Crystal  Symmetry  Case  Theory  Remark  Volume per atom [A^3/atom]  experiment
TaCo2B4  Immm  -  HSE06  -  8.2  -
Sc4Se3SCl4  Fmm2  -  r²SCAN+rVV10  -  24.2  -
tetragonal PdRh2Zn  I-4m2  -  HSE06  -  13.8  -
tetragonal RuNiCu  I4mm  -  r²SCAN+rVV10  -  11.8  -
orthorhombic YTaN2O  Ima2  -  r2SCAN  -  12.4  -
Ba2Ag2S2Se  C2/m  -  HSE06  -  29.0  -
rhombohedral ordered Si0.5Ge0.125Sn0.375  R3m  -  PBEsol  -  25.3  -
rhombohedral ScAuTe2  R-3m  -  BEEF-vdW  -  34.0  -
monoclinic K2ScSbS4  P2/m  -  optB86b-vdW  -  24.2  -
cubic NbNiSn  F-43m  P = 3 GPa  OFR2  -  17.2  -
rhombohedral H4SnNCl3  R3  -  LDA  doubtful: it relaxed to a cell whose proportions differ from the given one's by over 8%  17.4  -
hexagonal NiSi  P63/mmc  -  PET-OMat-S (machine-learned potential)  -  15.3  NiSi (Pnma): volume = 12.10 Å³/atom (diffraction)
kesterite Cu2ZnGeS4  I-4  -1.5% biaxial strain in the (110) plane  HSE06  -  18.6  -
tetragonal YCuPb5  P4/mmm  -  vdW-DF-C09  -  27.0  -
tetragonal CsTaN2  I-42d  -  MS-B86bl  -  22.1  -
tetragonal Ag3BiSe4  I-42m  -  HSE06  -  28.7  -
tetragonal In2GaAsSb2  I-4m2  -  PET-MAD-S 1.6 (machine-learned potential)  -  30.7  -
pyrochlore Ca2Ta2O7  -  P = 2.5 GPa  LAK  -  13.0  Ca2Ta2O7 (Fd-3m) at ambient pressure: volume = 12.67 Å³/atom (diffraction)
tetragonal ZrAg5  P4/mmm  -  LDA  -  16.8  -
orthorhombic ScNbO4  Cmc21  biaxial ε_∥ = +1.6%, (001) plane  HSE06  -  12.9  -
tetragonal ordered Ba0.5Ca0.5O  P4/mmm  -  SCAN+rVV10  -  17.8  -
trigonal ordered GaAs0.5Sb0.5  P3m1  P = 4 GPa  WC  -  24.3  -
rhombohedral MgZn4S4Se  R3m  biaxial ε_∥ = +1%, (0001) plane  PET-OMat-S (machine-learned potential)  -  21.7  -
NiTe  R-3m  +1% uniaxial strain along [1-100]  HSE06+D3(BJ)  -  19.2  unstrained NiTe (P63/mmc): volume = 18.45 Å³/atom (diffraction)
orthorhombic V2Ag  Fmmm  -  r²SCAN+SOC  -  14.6  -
orthorhombic CaZn2SiGe  Cmcm  -  HSE06  -  18.9  -
ScLaCuGa  F-43m  -  PBEsol  -  21.3  -
cubic Li3Au  Fm-3m  -  r²SCAN+D3(BJ)-ATM  -  14.8  volume = 15.64 Å³/atom (diffraction)
rhombohedral Ga5Al2P3Sb4  R3m  biaxial ε_∥ = +3%, (0001) plane  HSE12s+SOC  -  26.3  -
rhombohedral Ga  R-3m  P = 1 GPa  PET-OMat-S (machine-learned potential)  -  22.3  Ga (Cmcm) at ambient pressure: volume = 18.63 Å³/atom (220 K, diffraction)
Sc3BiSe4Te2  Cm  -  vdW-DF2  -  30.5  -
orthorhombic In3AlP2Sb2  Pmm2  -  r2SCAN  -  28.7  -